Simulation summary

Within PBEsol, InGaSbAs in R3m is found to have an energy of formation of -0.16 eV/atom.

Within MACE-MPA-0 (machine-learned potential), ordered CuTa<sub>0.5</sub>Nb<sub>0.5</sub>O<sub>3</sub> in R32, No. 155 (2/2 SL) is found to have an energy of formation of -2.05 eV/atom.

A sheet of BN was studied in PBE+D2, where its energy of formation equals -1.20 eV/atom.

Within rSCAN, Al1 Co2 Ti1 in P4/mmm, No. 123 (remark: doubtful: it includes the strain energy of another functional's geometry) is found to have an energy of formation of -0.54 eV/atom. In experiments on Al1 Co2 Ti1 (Fm-3m), the formation enthalpy is -220 kJ/mol (powder, 298 K, high-temperature direct synthesis calorimetry).

Within PET-MAD-S 1.6+D3(BJ) (machine-learned potential), an atomically thin sheet of As1 Sb1 Se2 Te1 is found to have an energy of formation of -0.04 eV/atom.

Within PBEsol, Cd1 S1 Se1 Sn1 in P3m1, No. 156 (3/3 SL) is found to have an energy of formation of -0.47 eV/atom.

ordered AlSb<sub>0.5</sub>As<sub>0.5</sub> in Pmn2<sub>1</sub>, No. 31 (2/2 SL) was studied in PBE, where its energy of formation equals -0.30 eV/atom.

Ag4 La1 Th1 in P6/mmm, No. 191 (1/1 SL) was studied in PBEsol, where its energy of formation equals -0.21 eV/atom.

C1 N1 Nb1 Zr1 in P4/nmm, No. 129 (2/2 SL) was studied in PBE (remark: doubtful: it includes the strain energy of another functional's geometry), where its energy of formation equals -1.21 eV/atom.

SiGeO4 in F-43m was studied in r²SCAN (remark: doubtful: it includes the strain energy of another functional's geometry), where its energy of formation equals -2.23 eV/atom.

S1 Se1 Te1 Zn3 in Cm, No. 8 was studied in PBE, where its energy of formation equals -0.63 eV/atom.

Within PBE, Hf1 Nb1 Ni1 Si4 Zr1 in Pm, No. 6 (1/1 SL) is found to have an energy of formation of -0.56 eV/atom.

Ag1 Bi1 Li2 in Fm-3m, No. 225 was studied in PET-MAD-S 1.6 (machine-learned potential) (remark: doubtful: the cell's symmetry or starting geometry may have kept it from a lower structure), where its energy of formation equals -0.37 eV/atom.

Within PBEsol, B1 Ga1 P2 in P3m1, No. 156 is found to have an energy of formation of -0.15 eV/atom.

Bi1 Na1 Se1 Te1 in P3m1, No. 156 (4/4 SL) was studied in PBE, where its energy of formation equals -0.49 eV/atom.

N3 Nb1 Ti1 Zr1 in P3m1, No. 156 was studied in PBEsol, where its energy of formation equals -1.69 eV/atom.

Within r²SCAN, a sheet of GaSb (remark: doubtful: it includes the strain energy of another functional's geometry) is found to have an energy of formation of 0.23 eV/atom.

C1 Ge3 Pb1 Si2 Sn1 in Pm, No. 6 (2/2 SL) was studied in r²SCAN, where its energy of formation equals 0.31 eV/atom.

Within PET-OMat-S+D3(BJ) (machine-learned potential), CaH2 in Fm-3m is found to have an energy of formation of -0.63 eV/atom. Measurements on CaH2 (Pnma) find a formation enthalpy of -189 kJ/mol, or -0.653 eV/atom (298.15 K).

Within LDA, Ba1 O6 Sn1 Sr1 Ti1 in P4/mmm, No. 123 (2/2 SL) is found to have an energy of formation of -3.08 eV/atom.

Within MACE-MPA-0 (machine-learned potential), Ni2Pt2GeSi3 in Pm (2 + 2 superlattice) is found to have an energy of formation of -0.54 eV/atom.

Cl8 Hf1 Sn1 in P-1, No. 2 (2/2 SL) was studied in PET-OMAD-S+D3(BJ) (machine-learned potential), where its energy of formation equals -1.48 eV/atom.

Within rev-vdW-DF2, ordered LuAuSn<sub>0.5</sub>Ge<sub>0.5</sub> in P3m1, No. 156 (1/1 SL) is found to have an energy of formation of -0.74 eV/atom.

Within PET-OMat-S (machine-learned potential), Fe2SeTe in P-6m2 is found to have an energy of formation of 0.05 eV/atom.

S1 Se1 Sr1 in Cmmm, No. 65 (1/1 SL) was studied in PBEsol, where its energy of formation equals -1.28 eV/atom.

Within LAK, Mo1 S2 Se1 Te1 V1 in P3m1, No. 156 (2/2 SL) (remark: doubtful: it includes the strain energy of another functional's geometry) is found to have an energy of formation of -0.66 eV/atom.

Within PET-OMat-S (machine-learned potential), Pd2GeSi in Pmn21 is found to have an energy of formation of -0.48 eV/atom.

Within LAK, Ba1 Ca1 Nb1 O6 Zr1 in Cm, No. 8 (1/1 SL) (remark: doubtful: it includes the strain energy of another functional's geometry) is found to have an energy of formation of -3.32 eV/atom.

Within PBE, ordered Hf<sub>0.5</sub>Zr<sub>0.5</sub>TiNbN<sub>3</sub> in P3m1, No. 156 (1/1 SL) (remark: doubtful: it includes the strain energy of another functional's geometry) is found to have an energy of formation of -1.44 eV/atom.

Within MACE-MPA-0 (machine-learned potential), Co1 Fe1 Ni1 in P3m1, No. 156 is found to have an energy of formation of 0.03 eV/atom.

Ga1 Sb1 Zn1 in F-43m, No. 216 was studied in LDA (remark: doubtful: it includes the strain energy of another functional's geometry), where its energy of formation equals 0.21 eV/atom.

Co2 Fe1 Mn1 Ni2 Pd2 in Pmmm, No. 47 (1/1 SL) was studied in PBEsol, where its energy of formation equals 0.00 eV/atom.